Calculated properties

BN (space group P-6m2, hexagonal), +3% strain applied along the [1-100] axis
functional: HLE16
calculated VBM–CBM gap: 5.19 eV
experiment: unstrained BN (P-6m2): optical gap 6.04 eV (deep-UV cryogenic micro-photoluminescence of the exciton)

Ti2W3O12 (space group Pbcn, orthorhombic)
functional: CHGNet 0.3.0 (machine-learned potential)
frequency of the lowest Γ-point optical mode (negative values denote imaginary frequencies): 16.41 cm^-1

Cd2HgZn2Te5 (space group R3m)
functional: AK13
electron band mass: 0.13 m_0

K4InBrCl4 (space group Cm, monoclinic)
functional: r2SCAN
remark: doubtful
electron band mass: 0.65 m_0

Zr4RuAu (space group P4/mmm, tetragonal)
functional: PBEsol
ΔEf: -0.43 eV atom⁻¹

Ba3Bi2C7 (space group I4/mmm, tetragonal)
functional: PBEsol
ΔEf: 2.02 eV atom⁻¹

CsHBr2 (space group I4/mcm, tetragonal), in the TlHBr2 lattice
functional: WC
calculated VBM–CBM gap: 5.17 eV

V2ReAl (space group P42/mmc, tetragonal)
functional: TM
ΔEf: -0.32 eV atom⁻¹